Calculated properties

Ca₂Ni₁₂Si₇ (P-6) by RPBE -> RPBE adsorption energy of N -0.46 eV
Ta₆₃WN₆₄ (Fmmm) by DFT (r2SCAN) -> ΔEf -1.0 eV per atom
Nb₂PdTe₆ (C2/m), (20-1) surface by r2SCAN+rVV10 -> work function 4.8 eV
Hf₂Ta₂C₃ (C2/m), (101) surface by DFT (r2SCAN) -> surface energy γ 2.3 J m-2
triclinic NbS₃ by r2SCAN+rVV10 -> ρ 4.09 g/cm³, energy above the lowest-energy combination of other phases 21 meV/atom, E_coh 4.95 eV per atom [observed: density = 4.143 g/cm³ (distorted ZrSe3 type)]
Pd₅PbSi (P4/mmm), (001) surface by RPBE -> RPBE adsorption energy of H -0.27 eV, DFT-RPBE OH adsorption energy 0.54 eV, ΔE_H* − ΔE_OH* from RPBE -0.80 eV
Ba2SrOsO6 (P-1) by DFT (r2SCAN) -> maximum magnetic moment on an individual atom 0.84 μ_B, volume magnetization μ0M 0.00 T, Fermi-level spin polarization magnitude 0.00 %, energy gain of the FM state over the most stable alternative spin configuration -7 meV per magnetic atom
Sr₂Ca₄N₃Cl₃ (P-3m1) by hybrid DFT (HSE06) -> calculated energy gap 3.2 eV
D019 Ti₃Al, (20-21) surface by DFT (r2SCAN) -> work function 4.1 eV
CaFe₂O₄ (Cmcm) by r2SCAN+U -> calculated energy gap 2.1 eV [observed: CaFe2O4 (Pnma): band gap = 1.9 eV (p-type)]
Zr₅CN₄ (R-3m), temperature: 1600 by PET-MAD, by classical dynamics -> average coefficient of linear thermal expansion between 300 K and 1600 K from MD simulations using a universal machine-learning potential 8.6 10⁻⁶/K
Pb₃O₂Br₂ (Pnma) by DFT (r2SCAN) -> ρ 7.36 g/cm³, energy above the lowest-energy combination of other phases -21 meV/atom, E_coh 3.64 eV per atom
RuAl2 (I4/mmm), (001) surface, slab: large by RPBE -> RPBE adsorption energy of O -1.51 eV
Y3Ga3Al (C2/m) by DFT (r2SCAN) -> lowest E_f (antisite pair) 0.17 eV
YAP (YAlO₃) by PBEsol ΔSCF, scaled to measurement -> estimated energy of the first Ce³⁺ 4f–5d absorption band 4.13 eV
kesterite-type CuZn₂InS₄ by DFT (r2SCAN) -> calculated smallest direct gap 1.16 eV